| compound | space group | system | experiment | theory | remark | result |
|---|---|---|---|---|---|---|
| ordered Na0.8Li0.2Br | I4/mmm | -1% uniaxial strain parallel to [001] | - | PBE | - | computed band gap 4.1 eV |
| BiSbTe3 | - | sheet, +0.5% biaxial strain in its plane | - | PBEsol | - | CBM depth below vacuum 4.5 eV |
| ordered In1.5Ga0.5O3 | R3 | - | - | PBE | - | volume per atom 12 A^3/atom |
| PdNiGe | P4/nmm | +3% biaxial strain in the (001) plane, other dimensions held | - | PBEsol | - | D(E) averaged from about 0.2 eV below to about 0.2 eV above E_F 0.184 states/eV per atom; E_strained − E_unstrained 26.45 meV per atom; mean in-plane stress σ_∥ (positive = tensile) 10.00 GPa |
| HfPtS4 | P2/m | ε_biax = -0.75% in the (100) plane | - | r2SCAN+D3(BJ) | - | a-axis lattice constant 5.814 Å; unit cell dimension b 3.562 Å; length of lattice vector c 5.883 Å; D_calc 6.841 g/cm³; mean NN distance 2.434 Å; shortest Hf nearest-neighbour distance 2.522 Å |
| MoTe2 | - | two-dimensional crystal, +0.5% in-plane biaxial strain | - | PBEsol | - | CBM depth below vacuum 3.8 eV |
| InTe | - | two-dimensional crystal | - | PET-OMAD-S (machine-learned potential) | without LO-TO splitting | ω_max(Γ) 200 cm^-1 |
| MgSc2S4 thiospinel | - | initial space group Fd-3m | - | LDA | - | formation energy -1.9 eV per atom |
| TlPbI2Br | P4/mmm | at 6 GPa | - | PBEsol | - | a-axis lattice constant 5.815 Å; length of lattice vector c 5.421 Å; D_calc 6.752 g/cm³; mean NN distance 3.042 Å; shortest I nearest-neighbour distance 2.907 Å; longest I–X distance (X = first-shell neighbor) 2.907 Å |
| PtNi3Al4 | Pm | +3% uniaxial strain parallel to [010] | - | PBE | - | volume per atom 13 A^3/atom |
| Cr2HfTiN4 | P2/m | - | - | r2SCAN | doubtful | D(E) averaged from about 0.2 eV below to about 0.2 eV above E_F 0.240 states/eV per atom; near-E_F spin polarization -71.34 %; maximum site-projected spin moment 2.574 Bohr magnetons |
| Föppl-structure LiO | - | - | volume 8.47 Å³/atom (diffraction) | r2SCAN | - | volume per atom 8 A^3/atom |
| TaMo | Pm-3m | - | - | PBEsol | - | volume per atom 16 A^3/atom |
| ZrNbCN | R3m | +1% uniaxial strain parallel to [11-20] | - | PBEsol | - | D(E) averaged from about 0.2 eV below to about 0.2 eV above E_F 0.331 states/eV per atom; average band velocity magnitude at E_F 6.707 10⁵ m/s; E_strained − E_unstrained 1.414 meV per atom; tension-positive uniaxial stress 4.098 GPa |
| β-Mg3As2 | P-3m1 | ε_biax = +2% in the (10-10) plane | - | PBEsol | doubtful | static dielectric constant ε_0 27 |
| BaGe | Cmcm | - | - | PBEsol | - | computed band gap 0.0 eV |
| ordered Mg0.5Zn0.5O | Pmc2_1 | +0.8% uniaxial strain parallel to [100] | - | LDA | - | CBM effective mass 0.27 m_e |
| MoS2 | - | two-dimensional crystal, +2% uniaxial strain along the shortest lattice vector | - | PBE | without LO-TO splitting | ω_max(Γ) 455 cm^-1 |
| BC8 Ge | - | at 2.5 GPa | Ge (δ, cubic, Ia-3): density 5846 kg/m³ (metastable, decompressed from high pressure) | PBE | - | D_calc 5.698 g/cm³; mean NN distance 2.467 Å; shortest interatomic distance involving Ge 2.467 Å |
| Zr3CN2 | P-3m1 | +2.25% uniaxial strain along [1-100], other dimensions held | - | MACE-MPA-0 (machine-learned potential) | - | E_strained − E_unstrained 8.860 meV per atom; tension-positive uniaxial stress 9.759 GPa |
| ordered Zr0.25Ti0.75O2 | Cmmm | - | - | GFN1-xTB (tight binding) | doubtful | CBM effective mass 1.58 m_e |
| WReS3Se | Cm | - | - | PBE+D3(BJ) | - | D(E) averaged from about 0.4 eV below to about 0.4 eV above E_F 0.395 states/eV per atom |
| BVO4 | I-4 | +0.8% uniaxial strain along [110] | - | PBEsol | - | CBM effective mass 2.58 m_e |
| Cs2PbCl3I3 | R3m | - | - | PBEsol0 | - | computed band gap 1.1 eV |
| NbCl2Br2 | Cm | at 3 GPa | - | PET-OMat-S+D3(BJ) (machine-learned potential) | - | volume per atom 24 A^3/atom |
| Mo3ReS8 | Imm2 | ε_biax = -0.5% in the (010) plane | - | PBE+D3(BJ) | - | longest Re–X distance (X = first-shell neighbor) 2.403 Å; relative change in the (010) interplanar spacing 0.220 % |
| TiPdZn2 | Fm-3m | +2.4% uniaxial strain parallel to [110] | - | LAK | - | D(E) averaged from about 0.2 eV below to about 0.2 eV above E_F 0.457 states/eV per atom; average band velocity magnitude at E_F 3.225 10⁵ m/s |
| Y2O2Se | I4/mmm | at 6 GPa | - | PBEsol | - | volume per atom 16 A^3/atom |
| Li2AuCl3 | P-3m1 | - | - | PET-OMAD-S (machine-learned potential) | - | volume per atom 18 A^3/atom |
| bct C | I4/mmm | - | C (diamond, Fd-3m): Poisson's ratio 0.07 (CVD), longitudinal speed of sound 18 km/s (293 K), transverse speed of sound 12.8 km/s; C (phase not stated): Vickers hardness 78.45 GPa | r2SCAN | - | elastic tensor component C33 1248 GPa; elastic tensor component C44 472.3 GPa; Poisson's ratio (Hill) 0.108; hardness (Vickers, empirical estimate) 66.91 GPa; longitudinal wave speed c_L in a polycrystal 17.35 km s⁻¹; transverse elastic wave velocity in the polycrystal 11.50 km s⁻¹ |
| Sc6FeSb2 | P-62m | ε_biax = -2% in the (0001) plane | - | PBEsol | - | D(E) averaged from about 0.2 eV below to about 0.2 eV above E_F 0.926 states/eV per atom; E_strained − E_unstrained 8.211 meV per atom; mean in-plane stress σ_∥ (positive = tensile) -3.139 GPa |
| Be3ZnO4 | Amm2 | +2.25% uniaxial strain parallel to [010] | - | r2SCAN | - | CBM effective mass 0.47 m_e |